Computed values

[HSE06] CaLaON (P4/mmm): calculated least direct gap = 1.39 eV, calculated band gap with spin-orbit coupling = 0.90 eV, calculated least direct gap with spin-orbit coupling = 1.21 eV
[HSE06] KAc2NbO6 (C2/m): calculated least direct gap = 5.18 eV, calculated band gap with spin-orbit coupling = 5.14 eV, calculated least direct gap with spin-orbit coupling = 5.14 eV
[HSE06] Ba2ZnSe2F2 (P-4m2): calculated least direct gap = 2.81 eV, calculated band gap with spin-orbit coupling = 2.67 eV, calculated least direct gap with spin-orbit coupling = 2.67 eV
[HSE06] Zn2P2O7 (dizinc pyrophosphate) (C2): calculated least direct gap = 6.30 eV, calculated band gap with spin-orbit coupling = 5.96 eV
[HSE06] Li3US4 (P2/c): calculated least direct gap = 2.38 eV
[HSE06] Fr3TiF6 (Immm): calculated least direct gap = 2.67 eV, calculated band gap with spin-orbit coupling = 2.63 eV
[HSE06] Sr2AuP (R-3m): calculated least direct gap = 0.96 eV, calculated band gap with spin-orbit coupling = 0.72 eV, calculated least direct gap with spin-orbit coupling = 0.89 eV
[HSE06] CsCmPo2 (R-3m): calculated least direct gap = 1.84 eV
[HSE06] Na3VOS3 (Pnma): calculated least direct gap = 2.96 eV, calculated band gap with spin-orbit coupling = 2.85 eV
[HSE06] TlSrNpBr6 (P-31c): calculated least direct gap = 3.79 eV
[HSE06] Ba4SiP4 (P42/nmc): calculated least direct gap = 1.14 eV, calculated band gap with spin-orbit coupling = 0.96 eV
[HSE06] Be3Al2Si6O18 beryl: calculated least direct gap = 7.32 eV, calculated band gap with spin-orbit coupling = 7.23 eV [lab value: band gap 8.9 eV (single crystal, 300 K, estimate from VUV reflection and luminescence excitation spectra)]
[HSE06] C16H11N2OP (P-1): calculated least direct gap = 3.94 eV, calculated band gap with spin-orbit coupling = 3.94 eV
[HSE06] NaCO2Cl (C2/m): calculated least direct gap = 6.09 eV, calculated band gap with spin-orbit coupling = 6.04 eV
[HSE06] K3Sr2UTe6 (C2/m): calculated least direct gap = 1.53 eV
[HSE06] Na2ReF7 (C2/c): calculated least direct gap = 3.73 eV
[HSE06] Sr6Cu(CN2)2N3 (P21/c): calculated least direct gap = 2.32 eV, calculated band gap with spin-orbit coupling = 2.32 eV
[r2SCAN+rVV10] (NH4)2Se2 (Amm2): calculated least direct gap = 1.51 eV
[HSE06] C18H22CuN4O8 (P-1): calculated least direct gap = 3.75 eV
[HSE06] CsNa2MnO4 (I-42m): calculated least direct gap = 3.72 eV
[HSE06] Rb2Na2HgAs2 (R-3m): calculated least direct gap = 1.23 eV, calculated band gap with spin-orbit coupling = 1.14 eV, calculated least direct gap with spin-orbit coupling = 1.14 eV
[HSE06] CaGdAlO4 (calcium gadolinium aluminum oxide) (I4mm): calculated least direct gap = 4.98 eV [lab value: CaGdAlO4 (I4/mmm): band gap 4.5 eV (single crystal)]
[HSE06] AgZn2GaSe4 (I-42m): calculated least direct gap = 1.84 eV, calculated band gap with spin-orbit coupling = 1.76 eV
[HSE06] Cs2KYAs2 (Ibam): calculated least direct gap = 1.87 eV, calculated band gap with spin-orbit coupling = 1.83 eV